Computed values

## RbAuF4 in P4/mmm
r2SCAN results
atomic volume: 19.2 Å³ per atom
expt.: RbAuF4 (I4/mcm): volume = 18.86 Å³/atom (diffraction)

## PdS₂ (palladium disulfide) in No. 58, +2.4% (100) biaxial strain
r2SCAN results
atomic volume: 18.1 Å³ per atom
expt.: unstrained PdS2 (Pbca): volume = 18.99 Å³/atom (diffraction)

## La₃Pt₃InGaSn in No. 6, -4.5% (100) biaxial strain
r2SCAN results
lattice constant a: 7.787 Å
unit-cell parameter b: 4.000 Å
c: 7.252 Å
density: 10.80 g/cm³
⟨dNN⟩: 2.805 Å
minimum first-shell coordination distance d_min of In: 2.819 Å

## Mg2CdZnS4 in Cm, R3m order
r2SCAN results
atomic volume: 22.5 Å³ per atom

## Pd₄Cd₅ in No. 12
r2SCAN results
density: 10.43 g/cm³
⟨dNN⟩: 2.843 Å
lattice constant a: 9.202 Å
unit-cell parameter b: 4.083 Å
c: 8.803 Å
β angle of the conventional unit cell: 107.9 °

## Ti₂TaCu in No. 139
WC results
near-Fermi-level density of states (DOS, window half-width ≈ 0.2 eV): 0.879 states/eV per atom

## TiRuNi₃Ga₃ in No. 38
MACE-MPA-0 (machine-learned potential) results
remark: without LO-TO splitting
maximum zone-center phonon frequency (no LO-TO splitting): 253 cm⁻¹

## Pd₃Cd in No. 221
WC results
atomic volume: 15.5 Å³ per atom

## Be3N2 in P63/mmc, +1.5% biaxial strain in the (0001) plane
PET-OMAD-S (machine-learned potential) results
atomic volume: 6.9 Å³ per atom
expt.: unstrained Be3N2 (Ia-3): volume = 6.75 Å³/atom (diffraction)

## Bi₂O₃ (bismuth(III) oxide) in No. 114, -1% (001) biaxial strain
PBEsol results
atomic volume: 16.5 Å³ per atom
expt.: unstrained Bi2O3 (P-421c): volume = 16.88 Å³/atom (diffraction)

## hcp aluminum in No. 194
LDA results
bulk modulus B0: 80 GPa
expt.: Al (Fm-3m): bulk modulus = 75.2 GPa (isothermal)

## MgZnGa₂Al₂O₈ in No. 44, -1.5% (001) biaxial strain, out-of-plane dimension fixed
HSE06 results
photon energy at which the absorption coefficient reaches 10 μm⁻¹: 6.573 eV
spectral reflectance at 589 nm: 7.088 %
index of refraction at 589 nm: 1.726
optical extinction coefficient at a wavelength of 589 nm: 0.000
index of refraction at 193 nm: 1.953
optical extinction coefficient at a wavelength of 193 nm: 0.132

## RhPdNi2Sn2 in P4mm
SCAN results
near-Fermi-level density of states (DOS, window half-width ≈ 0.2 eV): 0.461 states/eV per atom

## cubic TiLaO3 in Pm-3m
SCAN results
remark: doubtful: it includes the strain energy of another functional's geometry
formation energy from the elements: -3.56 eV atom⁻¹

## AgCdInSe3 in Cm, Cm order with 57% unlike pairs
HSE06 results
density: 5.541 g/cm³
⟨dNN⟩: 2.601 Å
lattice constant a: 7.512 Å
unit-cell parameter b: 12.96 Å
c: 7.509 Å
β angle of the conventional unit cell: 110.3 °

## Fe2P-type palladium silicide, -1% (10-10) biaxial strain
r2SCAN results
theoretical band gap Eg: 0.00 eV
expt.: unstrained Pd2Si (P-62m): band gap = 0 eV (a metal, no gap)

## Mo₃Ru₃Ga₂ in No. 160, +3% (0001) biaxial strain
optB86b-vdW results
near-Fermi-level density of states (DOS, window half-width ≈ 0.2 eV): 0.458 states/eV per atom

## rutile nickel(II) fluoride
LAK results
highest spin moment of any atom: 1.762 μB
expt.: ordered moment = 2 μB (rutile, for Ni)

## HfSeTe in No. 24
TPSS results
median energy of optical transitions: 4.071 eV

## Nb₃Ag in No. 129
PBEsol results
remark: without LO-TO splitting
maximum zone-center phonon frequency (no LO-TO splitting): 229 cm⁻¹

## LaLiCu₂Ni₂ in No. 164
HSE06 results
near-Fermi-level density of states (DOS, window half-width ≈ 0.2 eV): 0.385 states/eV per atom

## La₈Pt₂Se₂TeS₃ in No. 12, -1.5% (100) biaxial strain
PET-OMAD-S (machine-learned potential) results
atomic volume: 26.3 Å³ per atom

## ScCrFe₂C in No. 123
PBEsol+SOC results
near-Fermi-level density of states (DOS, window half-width ≈ 0.2 eV): 0.998 states/eV per atom
highest spin moment of any atom: 1.356 μB
maximum magnitude of the site-projected orbital moment: 0.021 μB

## SnHg₅S₆ in No. 10
r2SCAN results
atomic volume: 21.4 Å³ per atom